formula  space group  system  theory  remark  result  experiment
YSc<sub>2</sub>N<sub>3</sub>  I4/mmm, no. 139  (001) in-plane biaxial strain of +0.8%  r2SCAN  -  length of lattice vector a 3.327 Å; c lattice constant 13.85 Å; density ρ 4.783 g/cm3; average distance from each atom to its closest neighbor 2.230 Å; shortest center-to-vertex distance in the Y coordination polyhedron 2.353 Å; d<sub>max</sub> from Y to its first coordination shell 2.389 Å  -
ordered Si<sub>0.5</sub>Sn<sub>0.5</sub>  Pmma, no. 51  (001) in-plane biaxial strain of -1.6%  LDA  -  computed band gap 0.00 eV  -
PtGe<sub>3</sub>Se<sub>3</sub>Te  P4/mmm, no. 123  +2% uniaxial deformation along [110], cell otherwise fixed  r2SCAN  -  E<sub>strain</sub> 3.045 meV per atom; longitudinal stress in uniaxial tension (+) or compression (−) 2.373 GPa  -
alpha-PbO2-type SnO<sub>2</sub>  Pbcn, no. 60  -  PBE  doubtful  volume 12.3 Å3/atom  SnO2 (P42/mnm): volume 11.92 Å³/atom (diffraction)
WSnS<sub>4</sub>  Cmmm, no. 65  under 3 GPa  PBE  -  N(E) within ~0.2 eV of E<sub>F</sub> 0.472 states/eV per atom  -
orthorhombic PdS<sub>2</sub>  -  (001) in-plane biaxial strain of -1%  rev-vdW-DF2  -  d<sub>max</sub> from S to its first coordination shell 2.340 Å; lattice strain Δd/d<sub>0</sub> of the (001) planes 2.360 %  -
Cu<sub>3</sub>AsS<sub>4</sub>  P-43m, no. 215  -  PET-OMat-S (machine-learned potential)  -  volume 23.5 Å3/atom  Cu3AsS4 (Pmn21): volume 18.46 Å³/atom (diffraction)
In<sub>3</sub>Ga<sub>2</sub>SbN<sub>6</sub>  P3m1, no. 156  -  PBE  -  computed band gap 0.00 eV  -
ScGaAlN<sub>3</sub>  Cmcm, no. 63  -  PBE  -  volume 10.1 Å3/atom  -
ordered ZrGe<sub>0.5</sub>Si<sub>0.5</sub>O<sub>4</sub>  I-4, no. 82  under uniaxial strain of -0.8% in the [100] direction  PET-OMat-S (machine-learned potential)  -  volume 10.4 Å3/atom  -
Sn<sub>2</sub>WCrS<sub>8</sub>  Pmm2, no. 25  -  PBEsol  doubtful: the cells may differ in a second way, such as a distortion that only some of them made, so their differences needn't come from the stated change  N(E) within ~0.4 eV of E<sub>F</sub> 0.378 states/eV per atom  -
SiC  Amm2, no. 38  (001) in-plane biaxial strain of +2%  PBEsol  -  volume 11.2 Å3/atom  unstrained SiC (R3m): volume 10.33 Å³/atom (diffraction)